Simulation summary

- Ba2 N1(11-20) slab (space group R-3m, rhombohedral), thickness t = 9.8 Å: DFT-r2SCAN work function 2.1 eV
- Mo1 S1 Se3 Ta1 (space group P3m1, trigonal), neutral tantalum vacancy defect (Vac_Ta), 24-atom simulation cell: PBE+D3(BJ) mean radial displacement of the defect's first coordination shell (positive outward) -0.004 Å, largest displacement of a host atom 0.083 Å
- In3GaSe4 (space group Cm), sheet, 2 layers: PBE+D4 (remark: doubtful) conduction band minimum below the vacuum level 4.5 eV
- Na1 O6 Sc1 Se2 (space group Pnma, orthorhombic), hafnium substitutional on scandium (Hf_Sc), substituted fraction x = 1/4: DFT-PBEsol (remark: doubtful: two programs disagree under PBEsol) net μ_spin per cell 1.002 Bohr magnetons, highest spin magnetic moment among all atomic sites 0.225 Bohr magnetons
- F6 Li2 Pt1(001) slab (space group P4_2/mnm, tetragonal), thickness t = 4.6 Å: DFT-PBEsol ionization energy 6.7 eV
- ordered GeS0.5Se0.5 (space group Pmc2_1, orthorhombic), 2D form, 1-layer: HSE06@PBE conduction band minimum below the vacuum level 3.1 eV
- Sr7Mg (space group P-6m2): DFT-r2SCAN crystallographic density D_x 2.573 g cm⁻³, mean distance to the closest neighbouring atom 4.123 Å, unit-cell parameter a 8.376 Å, unit-cell parameter c 6.774 Å, average distance between Sr and its 12 nearest neighbours 4.178 Å, average distance between Mg and its 12 nearest neighbours 4.156 Å
- Al1 Co2 Ti1(110) slab (space group P4/mmm, tetragonal), thickness t = 4.1 Å: vdW-DF-cx work function 4.3 eV
- TiAl2 (space group Cmcm), (001) surface, 9.4 Å film: DFT-PBE DOS within ~0.2 eV of E_F 0.795 states/eV per atom
- Mo2 Se8 Ti1 W1 (space group P-6m2, hexagonal): GFN1-xTB (tight binding) DOS within ~0.4 eV of E_F 0.338 states/eV per atom
- Mg1 O2(11-20) slab (space group R-3m, rhombohedral), thickness t = 6.3 Å: DFT-PBE ionization energy 4.7 eV
- Heusler Ni2MnSn(110) slab, thickness t = 6.4 Å: DFT-PBE surface energy σ 1.2 J/m^2
- ordered Sn0.5Ge0.5Se (space group Pmc2_1, orthorhombic), 2D form, 1-layer: HSE06@PBE theoretical band gap 1.5 eV
- ordered Cs1.5Rb0.5LiInCl6 (space group R3m, rhombohedral): DFT-r2SCAN electron band mass 0.85 m₀
- PtPdTe4 (space group P21/c): DFT-r2SCAN theoretical band gap 0.0 eV
- Ag1 Cu2 S2 Ta1 Te2 (space group P2, monoclinic): DFT-PBE average distance between Cu and its 6 nearest neighbours 2.629 Å, average distance between Ag and its 6 nearest neighbours 2.843 Å
- GeS (space group R3m), sheet, 1 layer: DFT (LDA) (remark: doubtful) ionization energy 6.7 eV; vs lab value: GeS (orthorhombic layered, Pnma): ionisation energy 5.74 eV (XPS)
- Pb1 S2 Sn1 (space group Amm2, orthorhombic), 2D form, number of layers: 5: r2SCAN+rVV10 (remark: doubtful) work function 2.6 eV; vs lab value: Sn0.5Pb0.5S (alloy, orthorhombic layered (SnS type), Pnma): work function 4.2 eV (film, (100) face, UPS)
- tetragonal rutile SnO2(100) slab, thickness t = 12.1 Å: HSE06@PBE ionization energy 9.3 eV; vs lab value: SnO2 (P42/mnm): ionisation energy 7.9 eV (valence band maximum relative to vacuum)
- ordered Mg0.5Zn0.5O (space group Pmn2_1, orthorhombic), subjected to +1% equibiaxial strain parallel to (001), a {100} plane of the underlying tetragonal lattice: DFT-PBEsol unit-cell parameter a 3.301 Å, b-axis length 5.527 Å, unit-cell parameter c 5.453 Å
- O5 Ta2(010) slab (space group Pmmn, orthorhombic), thickness t = 6.6 Å: revTPSS conduction band minimum below the vacuum level 3.7 eV; vs lab value: O5 Ta2 (phase not stated): electron affinity 3.3 eV
- Cd1 Hg1 Mg1 Se3 (space group P3m1, trigonal), neutral antisite mercury on the magnesium sublattice (Hg_Mg), 24-atom simulation cell: DFT-r2SCAN theoretical widest DOS gap near the Fermi level E_F 0.512 eV, theoretical gap between the highest occupied and lowest unoccupied levels 0.512 eV
- ordered InP0.25As0.5Sb0.25 (space group P3m1, trigonal), neutral antisite arsenic on the antimony sublattice (As_Sb), relative to the pure elements, supercell of 32 atoms: DFT-PBEsol formation enthalpy -0.4 eV
- S1 Se1 Ti1 (space group P3m1, trigonal), 2D form, 1-layer: PBE+D3(BJ) ΔH_f -1.2 eV atom⁻¹
- cubic GaP: LDA (VWN) theoretical minimum vertical band gap 1.641 eV; vs lab value: smallest direct gap 2.78 eV (298 K, at zone centre)
- Ru3 Ta1 (space group Pm-3m, cubic): DFT-PBEsol ΔH_f -0.2 eV atom⁻¹
- Zn5S2SeTe2 (space group Imm2): PET-OMat-S+D3(BJ) (machine-learned potential) K_0 60 GPa
- PbSi5C6 (space group P31m), (10-10) surface, 14.4 Å film: HSE06@PBE theoretical band gap 2.4 eV
- CaGa (space group Cmcm), Sn substituting for Ga, 12.5% Sn: DFT-PBE DOS within ~0.4 eV of E_F 0.559 states/eV per atom
- In2AlAs3 (space group I-4m2), (100) surface, 8.4 Å film: DFT-PBEsol conduction band minimum below the vacuum level 4.0 eV
- O2 Pb1 Sn1 (space group P4/nmm, tetragonal), 2D form, 1-layer: HSE06@PBE (remark: doubtful) ionization energy 5.0 eV
- Ca2Ti2MnO8 (space group C2/m), (110) surface, 5.2 Å film: DFT-PBEsol mean distance to the closest neighbouring atom 1.899 Å, film thickness measured between the outermost atomic centers 4.006 Å, minimum interatomic distance 1.726 Å